DFT results

[PBE] delafossite AlAuO2 (R-3m): mean atomic volume = 11.5 Å³/atom
[PBE+U] CoCd2Ge2O7 (P-421m): mean atomic volume = 14.5 Å³/atom
[PBE] ordered Sc0.5Al0.5N (C2/m): mean atomic volume = 10.1 Å³/atom
[GFN1-xTB (tight binding)] zincblende BP (F-43m), +0.8% biaxial strain parallel to (001): mean atomic volume = 12.1 Å³/atom [experiment: unstrained BP (F-43m): volume = 11.68 Å³/atom (diffraction)]
[LDA] AlGaAsSb (R3m): mean atomic volume = 25.3 Å³/atom
[PET-OMAD-S (machine-learned potential)] B2 CdAu: mean atomic volume = 18.2 Å³/atom [experiment: volume = 18.30 Å³/atom (diffraction)]
[PBEsol] rocksalt BaS, under uniaxial strain of +2% in the [110] direction: mean atomic volume = 32.2 Å³/atom [experiment: unstrained BaS (Fm-3m): volume = 32.58 Å³/atom (diffraction)]
[PBE] Sn2Cu3Ag2Pd (Pm), under uniaxial strain of -1.6% in the [100] direction: mean atomic volume = 16.5 Å³/atom
[PBE+D3(BJ)] Hf2Se3Te (P-3m1), P-3m1 order with 25% unlike pairs: mean atomic volume = 25.3 Å³/atom
[PBEsol+SOC] La2PbHfO6 (R-3), at 3 GPa: mean atomic volume = 15.5 Å³/atom
[r2SCAN] Ti2ZrHf2N5 (Imm2): mean atomic volume = 10.9 Å³/atom
[r2SCAN] ordered LiCl0.5Br0.5 (P3m1): mean atomic volume = 22.9 Å³/atom
[LDA] V2S5 (Cmmm), under 1 GPa (remark: doubtful): mean atomic volume = 20.1 Å³/atom
[r2SCAN] MgTe (F-43m): mean atomic volume = 33.8 Å³/atom [experiment: MgTe (P63mc): volume = 32.42 Å³/atom (diffraction)]
[LDA] Sn2CdPbS4 (C2/m): mean atomic volume = 22.7 Å³/atom
[LDA] In4PAs2Sb (Amm2): mean atomic volume = 28.0 Å³/atom
[SevenNet-l3i5 (machine-learned potential)] MnMo (R-3m) (remark: not the ground state): mean atomic volume = 13.9 Å³/atom
[PBE] Al4CuNiPt2 (Amm2): mean atomic volume = 13.8 Å³/atom
[PBEsol] HfTiO4 (P-421m): mean atomic volume = 11.3 Å³/atom
[LDA] Ge8Si7C (Cm), under 4 GPa: mean atomic volume = 18.7 Å³/atom
[MACE-MPA-0 (machine-learned potential)] Cu2GaAl2 (P3m1), at 8 GPa: mean atomic volume = 14.0 Å³/atom
[SevenNet-l3i5 (machine-learned potential)] SnSi5C6 (Cm): mean atomic volume = 11.3 Å³/atom
[PET-OMAD-S (machine-learned potential)] Ga2PAs (P3m1), -1.5% biaxial strain in the (0001) plane: mean atomic volume = 20.9 Å³/atom
[LDA] Ni2CoFe (Cm), +1% biaxial strain parallel to (001): mean atomic volume = 10.3 Å³/atom